DFT (r2SCAN) predicts that the (1-10) surface of Hg3GeO4 in P1 has a surface energy of 0.30 J m-2. DFT (r2SCAN) gives Y$_{2}$SiSe in I4$_{1}$/amd a shear modulus G of 50 GPa and a Young's modulus E of 123 GPa. DD-r2SCANH with spin-orbit coupling predicts that Li2ZrTeO6 in R3 has a calculated band gap of 6.11 eV. Experimentally, it has a band gap of 4.08 eV. DFT (r2SCAN) gives CaGeO$_{3}$ in C2/c a calculated band gap of 3.83 eV.